{"compound": "ThBN", "space_group": "Cmcm", "method": "DFT-r2SCAN", "E_f [eV per atom]": -1.34}
{"compound": "Ce₃Sn₇", "space_group": "Cmmm", "method": "DFT-r2SCAN", "atomic volume [Å³ per atom]": 27.5}
{"compound": "Sn4As3", "space_group": "R-3m", "observed": "superconducting temperature = 1.2 K (laitakarite type)", "method": "anisotropic Eliashberg theory in PBEsol", "superconducting critical temperature Tc (anisotropic Migdal–Eliashberg) [K]": 0.4}
{"compound": "Sc₂V₃O₈", "space_group": "C2/m", "method": "DFT-r2SCAN", "net magnetization [μ_B/atom]": 0.00}
{"compound": "Sc₅Mg₄", "space_group": "I4/mmm", "method": "DFT-PBEsol", "maximum magnetic moment on an individual atom [μ_B]": 0.25, "μ_0M_s [T]": 0.08, "absolute DOS spin polarization at EF [%]": 30, "E(lowest non-FM order) − E(FM) [meV per magnetic atom]": 4}
{"compound": "CsPd₂Sb", "space_group": "Pmmn", "method": "r2SCAN+rVV10", "lowest plasma energy Ep over electric-field directions [eV]": 0.64, "median-to-maximum ratio of the plasma frequencies along the three principal axes": 0.94, "fraction of incident solar radiation absorbed by a flat surface [%]": 54, "luminous transmittance in daylight (10 nm film) [%]": 57, "Q_LSP (−ε′/ε″) at 633 nm": 0.00, "reflectance at 633 nm [%]": 41}
{"compound": "SnH₆S₂Cl₆", "space_group": "P321", "system": "(101̄1) surface plane", "method": "r2SCAN+rVV10", "remark": "perhaps lowered by a distortion", "γ_surf [J m⁻²]": 0.16}
{"compound": "Sc₄SbTe₃", "space_group": "P6₃/mmc", "method": "DFT-r2SCAN", "energy width of the hyperbolic regime [eV]": 0.00, "C*ab": 10, "lightness in CIE L*a*b* colour space": 59, "a* value": 10, "yellowness (b*)": -4, "lowest plasma energy Ep over electric-field directions [eV]": 2.08}
{"compound": "Ba₂ThS₆", "space_group": "P4₂/nmc", "system": "(001) surface plane", "method": "r2SCAN+rVV10", "γ_surf [J m⁻²]": 0.36}
{"compound": "K₂ZrV₂O₈", "space_group": "P3̄", "method": "r2SCAN+U", "bulk elastic modulus [GPa]": 35}
{"compound": "chalcopyrite copper aluminum ditelluride", "observed": "band gap = 2.06 eV, band gap = 2.06 eV (chalcopyrite, 300 K)", "method": "DFT-HSE06", "calculated direct gap Eg^dir [eV]": 2.21, "calculated band gap in the presence of spin-orbit coupling [eV]": 1.99}
{"compound": "Fe3Ni13", "space_group": "P-6m2", "method": "r2SCAN+DMFT at 600 K with a fixed double counting, paramagnetic, with an assumed rate for phonons", "remark": "sensitive to the assumed scattering", "thermopower S (DMFT, PM phase, 600 K) [μV K⁻¹]": 31}